compound; space group; system; theory; remark; result; measured
Cd5SeTe4; I-4m2; -; Stillinger-Weber (force field); without LO-TO splitting; top zone-centre optical mode 237 cm-1; -
Si11C; No. 115; -; hybrid DFT (HSE06); -; D(E) averaged from about 0.4 eV below to about 0.4 eV above EF 0.020 states/eV per atom; -
CsPb2F5; I4/mmm; (100) surface, 11.8 Å film; HSEsol; doubtful: the cell's symmetry or starting geometry may have kept it from a lower structure; calculated band-gap energy 4.64 eV; -
rock-salt cadmium(II) telluride; No. 225; -; TM; -; cell volume per atom 27.2 Å³ per atom; CdTe (F-43m): volume 34.01 Å³/atom (diffraction)
(10-10) intermetallic Zr3CoAl3Sn2 surface; No. 189; 18.1 Å thick film; HSEsol; -; calculated band-gap energy 0.00 eV; -
B4NP2As; Cm; (010) surface, 6.1 Å film; DFT (PBEsol); -; ionisation energy 5.64 eV; -
(001) NaO2Cl surface; No. 15; 11.4 Å thick film; DFT (r2SCAN); -; CBM depth below vacuum 2.26 eV; -
GaInAl2P3Sb; No. 38; -; r2SCAN+rVV10+SOC; -; cell volume per atom 23.5 Å³ per atom; -
Zr9Mo4O3; P63/mmc; Ta substituting for Zr (14-fold site), 1 in 18; PBEsol+U; -; D(E) averaged from about 0.4 eV below to about 0.4 eV above EF 0.690 states/eV per atom; -
ZnMg4SSe4; No. 1; -; r2SCAN-L; -; calculated band-gap energy 2.91 eV; -
zirconium tin selenide ZrSnSe4; No. 13; nanosheet, layer number N = 1; vdW-DF2; -; cleavage energy Ecl 0.24 J/m^2; -
Cs2ScCl5; P4/mmm; -; vdW-DF2; -; "calculated largest gap near EF 3.344 eV; calculated gap between the highest occupied and lowest unoccupied levels 3.344 eV"; -
intermetallic Nb3W6TaMo2; No. 71; -; DFT (r2SCAN); -; "D(E) averaged from about 0.4 eV below to about 0.4 eV above EF 0.465 states/eV per atom; VRH shear modulus G 113.6 GPa; VRH-averaged elastic modulus E 298.3 GPa; NbW2Mo–NbW2Ta mixing energy (Immm endmembers as reference) -6.305 meV/atom; Poisson's ratio from the Hill-averaged bulk and shear moduli 0.313; polycrystalline P-wave velocity 5.311 km/s"; -
barium rhodium fluoride BaRh2F12; No. 2; nanosheet, layer number N = 1; DFT (LDA); -; E_vac − EF 8.65 eV; -
thortveitite-type indium digermanate; No. 12; -; DD-r2SCANH; -; "calculated largest gap near EF 5.254 eV; calculated gap between the highest occupied and lowest unoccupied levels 5.254 eV"; band gap 4.43 eV
CsGeBrI2; P1; Cl substituting for I, 1 in 14; DFT (LDA); -; "calculated largest gap near EF 0.416 eV; calculated gap between the highest occupied and lowest unoccupied levels 0.416 eV"; -
indium gallium antimonide In5Ga2Sb7; No. 22; -; DFT (r2SCAN); -; D(E) averaged from about 0.4 eV below to about 0.4 eV above EF 0.398 states/eV per atom; -
Al2Te2ClI; No. 8; neutral Te vacancy defect (site 2 of 2), 36 atoms per supercell, pure elements as reference; MS0; doubtful: it includes the strain energy of another functional's geometry; ΔEf 2.55 eV; -
(001) pyrite-type iron ditelluride surface; -; 15.4 Å thick film; r2SCAN+rVV10; -; CBM depth below vacuum 4.62 eV; -
Ga2Co2Ir2FeMn; No. 115; Ti dopant on a Mn site, 1-in-4 replacement; MACE-MPA-0 (machine-learned potential); -; ΔE_sub -1.23 eV; -
SnGe3; Cmcm; (001) surface, 4.2 Å film, hydrogen-capped; HISS; doubtful: this k-mesh is coarse for a metal; ionisation energy 5.44 eV; -
WMo2S5Te; Cm; sheet, 3 layers; r2SCAN+D3(BJ); doubtful; ionisation energy 3.81 eV; -
(110) intermetallic MgZr3Co2 surface; No. 123; 6.5 Å thick film; DFT (r2SCAN); -; calculated band-gap energy 0.00 eV; -
Zr2Fe3Rh; P63/mmc; neutral Fe vacancy, 36-atom cell, from the pure elements; DFT (PBEsol); doubtful; ΔEf 2.49 eV; -